PbCl2-type ThS$_{2}$ (No. 62) / PET-OMATPES (a learned potential that was trained on r²SCAN), at its own relaxed structure and not DFT's / mean atomic volume 22.6 Å³/atom; vs experiment: volume = 22.25 Å³/atom (diffraction)
La$_{4}$FeSb$_{2}$S$_{10}$ (No. 57) / GGA-PBE / mean atomic volume 22.6 Å³/atom; vs experiment: volume = 22.43 Å³/atom (293 K, diffraction)
rock-salt ZrN (No. 225) / PET-OMat (a learned potential that was trained on PBE), at its own relaxed structure and not DFT's / mean atomic volume 12.1 Å³/atom; vs experiment: volume = 11.99 Å³/atom (diffraction)
triclinic Ag$_{2}$Mo$_{2}$O$_{7}$ / GGA-PBE (remark: it relaxed far from the starting structure) / mean atomic volume 14.6 Å³/atom; vs experiment: volume = 13.36 Å³/atom (diffraction)